{"formula": "ThSe2", "sg": "Pnma", "xc": "SevenNet-0 (machine-learned potential)", "remark": "without LO-TO splitting", "top zone-centre optical mode [cm^-1]": 182}
{"formula": "Hf3Ti5N8", "sg": "P4mm", "xc": "SevenNet-l3i5 (machine-learned potential)", "E_f [eV atom⁻¹]": -1.8}
{"formula": "Pb2SeTe", "sg": "Cm", "xc": "GFN1-xTB (tight binding)", "cell volume per atom [Å^3/atom]": 28}
{"formula": "BaSnO3", "sg": "Imma", "case": "started as Pnma", "xc": "rigid-ion Morse (force field)", "cell volume per atom [Å^3/atom]": 14, "measured": "BaSnO3 (Pm-3m): volume 13.87 Å³/atom (diffraction)"}
{"formula": "hcp Ru", "sg": "P63/mmc", "xc": "SCAN", "remark": "doubtful", "N(E) within ~0.2 eV of E_F [states/eV per atom]": 0.744}
{"formula": "HfO₆Pb₂Ti", "sg": "P4/mmm, tetragonal", "xc": "DFT-PBE", "hole eff. mass (directional harmonic avg.) [m_e]": 0.462}
{"formula": "CdS₄Y₂ thiospinel", "case": "at 1.5 GPa", "xc": "DFT-PBEsol", "hole eff. mass (directional harmonic avg.) [m_e]": 0.480}
{"formula": "LiS₄ScTa", "sg": "P2/m, monoclinic", "xc": "DFT-PBE", "remark": "doubtful: it includes the strain energy of another functional's geometry", "E_f [eV atom⁻¹]": -1.4}